Calculated properties

Formula & Symmetry & System & Theory & Magnetic moment per atom [μ_B/atom] & lab value \\
\hline
TaMnNi$_2$ & P4/mmm & - & WC & 0.45 & - \\
Fe2Pd5Ni3 & C2/m & - & MVS & 1.02 & - \\
NaLiVF$_6$ & P312 & - & r²SCAN+SOC & 0.11 & - \\
RhNi$_4$ & I4/mmm & +1% biaxial strain in the (001) plane & DFT-r2SCAN & 0.79 & - \\
Fe$_2$TlTe$_3$ & Cmcm & spins up-up-down-down & LDA (VWN) & 0.00 & - \\
ferric bromide & R$\bar{3}$ & at 0.5 GPa & HISS & 0.00 & - \\
TiCo2Sn & P4/mmm & +0.5% biaxial strain in the (001) plane & DFT (LDA) & 0.32 & unstrained TiCo2Sn (Fm-3m): saturation moment per atom 0.5275 μB \\
CoPtPdCu & P4mm & spins parallel & rev-vdW-DF2 & 0.62 & - \\